{"compound": "InTeI", "space_group": "P-1", "method": "HSE06+D3(BJ)", "calculated Eg [eV]": 1.8}
{"compound": "tetragonal AgCaSbO4", "space_group": "I-4, No. 82", "method": "HSE", "remark": "doubtful: it relaxed to a cell whose proportions differ from the given one's by over 8%", "calculated Eg [eV]": 3.0}
{"compound": "hexagonal LiIBr2", "space_group": "P63/mmc, No. 194", "method": "r²SCAN", "formation energy from the elements [eV per atom]": -1.0}
{"compound": "tetragonal ordered SrS0.2Se0.8", "space_group": "I4/mmm, No. 139", "system": "under 3 GPa pressure", "method": "r²SCAN", "volume change [%]": -5.579}
{"compound": "monoclinic Ba2YAg5S6", "space_group": "C2/m, No. 12", "method": "WC", "remark": "doubtful: it includes the strain energy of another functional's geometry", "formation energy from the elements [eV per atom]": -1.1}
{"compound": "hexagonal CdS", "system": "+2% uniaxial deformation along [0001]", "method": "Stillinger-Weber (force field)", "V/N [Å³/atom]": 25, "observed": "unstrained CdS (P63mc): volume = 25.12 Å³/atom (diffraction)"}
{"compound": "orthorhombic Mn2PtB2", "space_group": "Cmmm, No. 65", "method": "GGA-PBEsol", "remark": "doubtful: it relaxed to a cell whose proportions differ from the given one's by over 8%; without LO-TO splitting", "highest optical phonon frequency at Γ [cm⁻¹]": 759}
{"compound": "trigonal GeSi5C5Sn", "space_group": "P3m1, No. 156", "system": "under 5 GPa pressure", "method": "PET-MAD-S 1.6 (machine-learned potential)", "remark": "without LO-TO splitting", "highest optical phonon frequency at Γ [cm⁻¹]": 934}